Q: What does r²SCAN, averaged at 300 K, over all directions give for tetragonal ScInS₃ (scandium indium sulfide) (space group I4₁/amd)?
A: The avg. mh* is 3.24 mₑ.

Q: What does RPA on RPBE's orbitals, for r²SCAN+rVV10's lowest face give for HfZr3BN3 (space group Pm-3m)?
A: The surface energy in the random phase approximation is 1.84 J/m^2.

Task: estimate the the study of adsorption in HSE06+D4 (starting from r²SCAN's structures) result for the monoclinic Ti₈C₄N₃(001) surface (space group C2/m).
Answer: ΔE_O* (HSE06+D4) -3.02 eV

Task: estimate the r2SCAN meta-GGA result for the (110) surface of Ni2TaAl (space group Fm-3m) (no spin).
Answer: WF 4.48 eV

Task: estimate the r²SCAN+U result for Ca8ZnBeFe6Si16O48 (space group C2).
Answer: mass per unit volume 3.60 g/cm³ and energy relative to competing phases 21 meV atom⁻¹

Task: estimate the r²SCAN+rVV10 result for monoclinic Ga₃Te₂S₂ (space group C2/m).
Answer: average volume per atom 22.2 A^3/atom

Experimentally, PtSe2 (P-3m1) has a volume of 20.18 Å³/atom (diffraction).
Task: estimate the vdW-DF-cx result for 1T-PtSe2 (space group P-3m1).
Answer: average volume per atom 20.0 A^3/atom

Q: What does r2SCAN meta-GGA give for hexagonal Ca-Ag-Bi compound CaAgBi (space group P6₃/mmc)?
A: The shear modulus G is 21 GPa and the Young's modulus of elasticity is 54 GPa.

Task: estimate the r2SCAN meta-GGA result for the tetragonal Ti-Ga-Al compound TiGa₂Al(111) surface (space group P4/mmm) (remark: on (111), C next to Ti, H to Al and Ti).
Answer: CH₄ dissociated-state energy with the fragments next to each other (r2SCAN meta-GGA) 1.18 eV

Q: What does r2SCAN meta-GGA give for Y3BiTe2 (space group Immm)?
A: The shear modulus G is 31 GPa and the Young's modulus of elasticity is 81 GPa.

Task: estimate the r2SCAN meta-GGA result for the orthorhombic W-Mo compound W₂Mo(110) surface (space group Fmmm).
Answer: WF 4.27 eV

Q: What does r2SCAN meta-GGA give for the (101) face of orthorhombic KAgS (potassium silver sulfide) (space group Pnma)?
A: The surface energy σ is 0.25 J/m^2.

Task: estimate the r2SCAN meta-GGA result for the monoclinic Zn₁₆Si₁₆Sb₃₁As(31-1) surface (space group C2) (remark: may be polar).
Answer: surface energy σ 0.70 J/m^2

Q: What does r²SCAN+rVV10 give for ZrTi3N4 (space group Pm-3m)?
A: The total magnetic moment per atom is 0.00 μ_B/atom.

Q: What does r²SCAN+U+rVV10 give for orthorhombic Ba₄CaCu₂O₆(CO₃) (space group Amm2)?
A: The calculated minimum direct band gap is 1.18 eV.

Task: estimate the r2SCAN meta-GGA result for tetragonal Ni₁₄ZnSi (nickel zinc silicide) (space group I4/mmm).
Answer: shear modulus G 91 GPa and Young's modulus of elasticity 239 GPa

Task: estimate the r2SCAN meta-GGA result for the (101) surface of Ca2ZnSi2O7 (space group P-421m).
Answer: ionization potential (IP) 6.05 eV

Q: What does r2SCAN meta-GGA give for the monoclinic Be₈Sn₈BiAs₁₂P₃(111) surface (space group C2) (remark: may be polar)?
A: The surface energy σ is 0.84 J/m^2.

Q: What does r2SCAN meta-GGA give for the (100) surface of Sm3GaC (space group Pnma)?
A: The WF is 2.23 eV.

Q: What does r2SCAN meta-GGA give for the tetragonal Sr-Zn-Ga compound SrZn₃Ga(101) surface (space group I4mm)?
A: The surface energy σ is 1.01 J/m^2.

Q: What does r2SCAN meta-GGA give for the (100) face of triclinic Y₁₇Bi₆AlO₃₆ (yttrium bismuth aluminum oxide) (space group P1) (remark: may be polar)?
A: The surface energy σ is 1.05 J/m^2.

Task: estimate the r²SCAN+rVV10 result for the N interstitial (Nᵢ) in tetragonal Cu₃SbTe₄ (space group I-42m).
Answer: E_bind (single N interstitial) -2.40 eV, volume change on inserting one N atom 5.5 Å^3 and N-induced change in net cell magnetic moment (one atom added) 0.00 μB

Task: estimate the HSE06 hybrid DFT result for tetragonal TlLaZrO₄ (thallium lanthanum zirconium oxide) (space group P4/nmm).
Answer: calculated minimum direct band gap 3.04 eV

Q: What does r2SCAN meta-GGA give for orthorhombic Mg-Au-Sn compound MgAu₈Sn₂ (space group Immm)?
A: The average volume per atom is 19.3 A^3/atom.

Task: estimate the GGA-PBEsol result for the (001) surface of ScTiAs (space group P4/nmm).
Answer: WF 2.51 eV

Q: What does r²SCAN+rVV10 give for the hexagonal Sc-Cu-In compound Sc₅CuIn₃(30-34) surface (space group P6₃/mcm)?
A: The surface energy σ is 1.46 J/m^2.

Task: estimate the r2SCAN meta-GGA result for the (130) face of orthorhombic HgZn₂Se₃ (mercury zinc selenide) (space group Imm2).
Answer: surface energy σ 0.41 J/m^2

Q: What does r²SCAN+rVV10 give for monoclinic CsGaTe₂ (cesium gallium telluride) (space group C2/c)?
A: The mass per unit volume is 4.79 g/cm³, the energy relative to competing phases is 30 meV atom⁻¹ and the E_coh per atom is 3.07 eV per atom.

Task: estimate the r²SCANh result for monoclinic BaCuTe₂ (barium copper telluride) (space group P2₁/c).
Answer: average volume per atom 30.5 A^3/atom

Q: What does r2SCAN meta-GGA give for orthorhombic Nb₃SnC (niobium tin carbide) (space group Cmcm)?
A: The mass per unit volume is 8.33 g/cm³, the energy relative to competing phases is 18 meV atom⁻¹, the E_coh per atom is 6.45 eV per atom and the DOS(EF) is 0.55 per eV per atom.

Task: estimate the a calculation of effective masses (r²SCAN on HSE06+D3's structure, without spin-orbit coupling) result for monoclinic In₄Sb₂S₉ (space group P2₁/m).
Answer: electron density-of-states effective mass 1.10 mₑ, DOS effective mass md* for holes 4.57 mₑ, avg. mh* 2.28 mₑ, minimum interband spacing to the next-higher band over near-edge electron states 0.04 eV, lightest principal electron mass 0.21 mₑ and me* (r2SCAN, heaviest direction) 2.24 mₑ

As measured, Zn2SiO4 (willemite, R-3) has a linear thermal expansion coefficient of 3 10⁻⁶/K.
Q: What does r2SCAN meta-GGA give for Zn₂SiO₄ phase III?
A: The direction-averaged CLTE at 300 K (full QHA with r2SCAN) is 2.3 ppm/K and the fraction of the positive contribution to thermal expansion canceled by modes with negative Grüneisen parameters at 300 K (r2SCAN) is 42 %.